IrCuAl2 (P4/mmm, no. 123); r2SCAN (remark: doubtful: it includes the strain energy of another functional's geometry); E_f -0.7 eV per atom
La2Ni3Sn (P-6m2, no. 187); r2SCAN; E_f -0.4 eV per atom
Rh4NiAu (P4/mmm, no. 123); HSE06; E_f 0.1 eV per atom
Ca2CuO2I (R-3m, no. 166); PBEsol; E_f -2.1 eV per atom
ordered Mg0.4Zn0.6Te (R3m, no. 160); r2SCAN; E_f -0.7 eV per atom
Sr3NF3 (P21/m); PET-MAD-S 1.6 (machine-learned potential); E_f -3.0 eV per atom
HgZn4S3Te2 (Imm2); HSE06; E_f -0.7 eV per atom
RhPdAs (F-43m, no. 216); RPA@r2SCAN (remark: doubtful: it includes the strain energy of another functional's geometry); E_f -0.4 eV per atom
SnTi3S8 (C2/m, no. 12); rVV10; E_f -1.2 eV per atom
KBaAs (F-43m, no. 216); WC; E_f -0.8 eV per atom
Nb2Si (I4/mcm); RPA@r2SCAN; E_f -0.6 eV per atom
GaAl2BP4 (R3m, no. 160); PBEsol; E_f -0.3 eV per atom
Cs2N3I (P4/mbm, no. 127); HSE06; E_f -0.7 eV per atom
Bi2GeTe4 (C2/m, no. 12); LDA; E_f -0.1 eV per atom [experiment: Bi2GeTe4 (alloy, R-3m): formation enthalpy -114 kJ/mol (quantitative DTA)]
HfZrO (P3m1, no. 156); HSE06; E_f -1.8 eV per atom
Cd3Ga3Sb3SeS2 (Cm, no. 8); MACE-MPA-0 (machine-learned potential); E_f -0.4 eV per atom